Calculated properties

DFT (r2SCAN) gives aluminum a mean atomic volume of 15.9 Å3/atom. Experiment gives Al (Fm-3m) a volume of 16.41 Å³/atom (diffraction).
PET-OMat-S (machine-learned potential) predicts that WNi (Pmm2, orthorhombic) (-1.5% biaxial strain in the (001) plane) has a mean atomic volume of 13.3 Å3/atom.
DFT (r2SCAN) predicts that rubidium auride (Pm$\bar{3}$m, cubic) (on the lattice of CsAu) has an average nearest-neighbor distance ⟨d$_{NN}$⟩ of 3.706 Å and a Rb-site bond length averaged over the 8 nearest neighbours of 3.706 Å.
DFT-PBEsol predicts that AlInO$_{3}$ (R3c, rhombohedral) (+1% uniaxial strain along [1-100]) has a lattice parameter a of 5.187 Å, a unit cell dimension c of 13.34 Å, a density of 6.124 g/cm^3, an average nearest-neighbor distance ⟨d$_{NN}$⟩ of 1.939 Å, a minimum distance from Al to its nearest neighbors of 1.893 Å and a longest center-to-vertex distance in the Al coordination polyhedron of 2.006 Å.
DFT (r2SCAN) predicts that ordered Zr$_{0.5}$Ti$_{0.5}$O$_{2}$ (Pmmn, orthorhombic) has a mean atomic volume of 10.6 Å3/atom.
DFT-PBEsol predicts that AlZn$_{2}$Si (Fm$\bar{3}$m, cubic) (at 12 GPa) (remark: doubtful) has an average DOS within approximately ±0.2 eV of the Fermi level of 0.410 states/eV per atom and an avg. Fermi velocity v$_{F}$ of 10.64 10⁵ m/s.
revPBE predicts that Ni$_{3}$CoSi$_{8}$ (Pm$\bar{3}$m, cubic) (remark: doubtful) has an average DOS within approximately ±0.4 eV of the Fermi level of 0.180 states/eV per atom.
DFT-PBEsol gives NdMn2Si2 (I4/mmm) (+2.25% uniaxial strain along [110]) a mean transverse strain ε$_{trans}$ of -0.463 %.